Calculated properties

[PET-MAD-S 1.6 (machine-learned potential)] Ru2Ge3 (P-4c2): volume = 15 Å³/atom; vs experimental value: volume 14.76 Å³/atom (diffraction)
[r2SCAN+D3(BJ)] BiSb3P4S4 (P1, No. 1): volume = 26 Å³/atom